## Br2 H4 Mg1 O2 (space group C2/m), using the MgH4O2I2 cell parameters
r2SCAN+D3(BJ) results
low-frequency dielectric constant: 6.7

## Cl1 Ge1 N3 (space group P21/m)
PBEsol results
low-frequency dielectric constant: 30.5

## scandium gallium indium sulfide (ScGaIn2S6) (space group Pm)
PBEsol results
low-frequency dielectric constant: 12.8

## zinc-blende CdS (space group F-43m), +4.5% shear strain between [001] and [110]
PBEsol results
remark: doubtful
low-frequency dielectric constant: 9.9
observed: unstrained CdS (P63mc): static permittivity = 9.53 (compressional-mode transducer orientation)

## beryllium zinc sulfide (BeZn2S3) (space group Imm2), under an applied pressure of 3 GPa
PBEsol results
low-frequency dielectric constant: 8.3

## beryllium zinc telluride (BeZnTe2) (space group P3m1)
PBEsol results
low-frequency dielectric constant: 9.7

## B2 Ba1 Mg1 O6 Sr1 (space group Cm)
PBEsol results
low-frequency dielectric constant: 11.9

## SrPdO3 (space group C2/m)
r²SCAN results
low-frequency dielectric constant: 16.3

## Zn8S6TeSe (space group Pm)
PBEsol results
low-frequency dielectric constant: 9.5

## Ga2AlP2As (space group Cm), +0.8% uniaxial strain along [100]
PBEsol results
remark: doubtful
low-frequency dielectric constant: 12.7

## magnesium cadmium zinc sulfide (MgCdZn2S4) (space group I-42m)
PBEsol results
low-frequency dielectric constant: 8.6

## ilmenite LN
PBEsol results
low-frequency dielectric constant: 22.2
observed: LiNbO3 (R3c): static permittivity = 28 (single crystal, along polar axis)

## calcium hafnium oxide (Ca2Hf3O8) (space group C2/m), sheared by +0.75% between the [100] and [010] axes
PBEsol results
low-frequency dielectric constant: 15.5

## double perovskite strontium aluminum niobate, +4.5% [111] uniaxial strain
r²SCAN results
low-frequency dielectric constant: 32.2
observed: unstrained Sr2AlNbO6 (Fm-3m): static permittivity = 18.7 (polycrystal, 90 K, capacitance bridge)

## CsK2BiO4 (space group I-42m), at 5 GPa
r²SCAN results
low-frequency dielectric constant: 8.1

## wurtzite-derived zinc antimony nitride
r²SCAN results
remark: doubtful
low-frequency dielectric constant: 12.5